When indium sulfoiodide (InSI) (P2_1/c, No. 14) is calculated with r2SCAN+rVV10, the volume is 32 Å³ per atom.

When Co20Ga3B6 (Fm-3m) is calculated with r²SCAN, the energy of formation is -0.1 eV per atom.

We ran r²SCAN on LuMgCu4 (F-43m) and found that its net moment is 0.0 μB per atom.

When InSe: monolayer InSe with 3 S added and 1 Se removed, structure d49d22 is calculated with PBEsol, the energy from the start is 0.00 eV.

When BaSrAuGa (F-43m, No. 216) is calculated with r2SCAN+rVV10, the volume is 30 Å³ per atom.

We ran r²SCAN on YNb3O3 (Pm-3m, No. 221) and found that its net moment is 0.0 μB per atom.

When the H3C–Si(NH)–O–Si(O)(O)–OCH3 surface dimer at a strain of +1.5% is calculated with GGA-PBE, the strain and crowding energy is 1.15 eV per dimer and the ionisation energy is 3.66 eV.

When half-Heusler LaAuPb is calculated with r²SCAN, the density is 10.30 g/cm³, the energy above competing phases is -95 meV/atom, the cohesive energy is 4.27 eV/atom and the states at Fermi level is 0.01 per eV per atom.

When GaSb containing 10^18.87 Zn atoms/cm³, grown at 400 °C and anion richness 0.5 (0 = anion-poor, 1 = anion-rich) is calculated with r2SCAN (remark: an upper limit), the log10 of the compensating charge per cm³ is 12.

When a substitutional Te impurity at the I site in strontium nitride iodide (Sr2NI) (R-3m, No. 166) is calculated with r2SCAN+rVV10, against HSE06's band edges, the defect's donor level, below the conduction-band bottom is 2.17 eV, the defect's acceptor level, above the valence-band top is 0.67 eV and the defect's deepest level, from the nearer band edge is 0.67 eV.

We ran r2SCAN+rVV10 on La4C2Cl5 (Immm, No. 71) and found that its volume is 24 Å³ per atom.

We ran the study of a defect in HSE06 (on r2SCAN+rVV10's structures) on a substitutional La impurity at the Ca site in Ca26MgO27 (Fm-3m, No. 225) and found that its dopant donor level below the conduction-band bottom, by HSE06 is 0.12 eV and its defect's deepest level by HSE06, from the nearer band edge is 0.12 eV.

When tetragonal rubidium hexabromotellurate is calculated with r2SCAN+rVV10, the density is 4.21 g/cm³, the energy above competing phases is -83 meV/atom and the cohesive energy is 2.64 eV/atom.

When Bi2ScO4Cl (P4/mmm) is calculated with HSE, the calculated least direct gap is 2.89 eV.

We ran PET-OMat, on slabs that it relaxed and DFT didn't on fergusonite yttrium niobate and found that its mean surface energy of the equilibrium shape, from slabs that a learned potential alone relaxed is 0.84 J/m², its share of the equilibrium shape on its main form of face, from slabs that a learned potential alone relaxed is 33 %, its flatness of the equilibrium shape, from slabs that a learned potential alone relaxed is 1.63, its elongation of the equilibrium shape, from slabs that a learned potential alone relaxed is 1.07 and its sphericity of the equilibrium shape, from slabs that a learned potential alone relaxed is 0.89.

When PbAs2O6 (P-31m) is measured, the density is 6.42 g/cm³ (288 K, specific gravity 15/15 C, crystalline salt). When PbAs2O6 (P-31m, No. 162) is calculated with r²SCAN, the density is 6.57 g/cm³, the energy above competing phases is -67 meV/atom and the cohesive energy is 4.24 eV/atom.

We ran embedded-cluster CASCI(3,5) on r2SCAN orbitals on Cr3+-activated Cs2NaScCl6 and found that its ²E level is 1.724 eV, its ⁴T2 absorption is 1.374 eV and its emission energy is 1.048 eV.

When AcIr (Pm-3m, No. 221) is calculated with GGA-PBE, the volume is 26 Å³ per atom.

When Ca2CdAs2 (Cmc21) is calculated with r²SCAN, the density is 4.46 g/cm³, the energy above competing phases is -54 meV/atom and the cohesive energy is 3.32 eV/atom.

We ran optB86b-vdW on BiIO6 (R3, No. 146) and found that its volume is 15 Å³ per atom.

We ran r2SCAN (on a learned potential's structures, which DFT didn't relax again where its forces were small, with any size correction from that potential's own relaxations) on Sr3CaSnO6 (R-3c, No. 167) (ion: H, by: interstitial, directions: 1) and found that its migration barrier for interstitial H is 0.43 eV.

We ran GGA-PBE on Lu5Rh3 (P6_3/mcm, No. 193) and found that its calculated band gap is 0.0 eV.

In the lab, BaLa2ZnO5 (I4/mcm) shows a volume of 15.37 Å³/atom (diffraction). When BaLa2ZnO5 (I4/mcm) is calculated with r²SCAN, the volume is 15 Å³ per atom.

We ran PBE with harmonic solubility and trapping on H in Ir with 200 ppm Rh at 530 °C and found that its log10 of the apparent Sieverts' constant in mol/(m³ Pa^½) is -6.05.

When W-4Os (ε_glide = −1%) is calculated with PBE in a virtual crystal, the shear modulus is 155 GPa, the tetragonal shear modulus C′ is 162 GPa and the Peierls stress is 1.30 GPa.

We ran r²SCAN on ZrO2: monoclinic ZrO2 with 2 O, 1 Si and 1 H added, and 1 Zr removed, in charge state −1, structure e9d1ff and found that its energy from the start is 0.03 eV.

We ran r2SCAN+rVV10 on Sc3AlH (Pm-3m, No. 221) and found that its energy of formation is -0.4 eV per atom.

We ran the Hubbard-I limit (on PBEsol, with multiplets scaled as the lanthanides' are) on UAs2 (P4/nmm) and found that its f ion's valence in the Hubbard-I limit is 4 and its energy to bring an electron from the filled bands into the f shell, in the Hubbard-I limit is 0.8 eV.

When the Hf3Cu3Sn3Sb (21-31) surface (R3c, No. 161) is calculated with r²SCAN, the surface energy is 1.2 J/m².

When the (0001) surface of CaAuSb (P63mc) is calculated with r2SCAN+rVV10, the surface energy is 0.9 J/m².

When H in an interstitial position in Zn4SiTe6 (P-42_1m, No. 113) is calculated with the study of a defect (r2SCAN+rVV10, against HSE06's band edges), the defect's formation energy in mid-gap, under the growth that favours it is 1.72 eV and the formation energy of interstitial H⁺ at the valence-band top is 0.81 eV.

We ran PBEsol energies in the five-frequency model on Sb-doped Cu (dilute limit, −1.5 GPa, 380 °C) (remark: positive pressure is hydrostatic tension) and found that its activation energy of the solute's diffusion is 1.80 eV.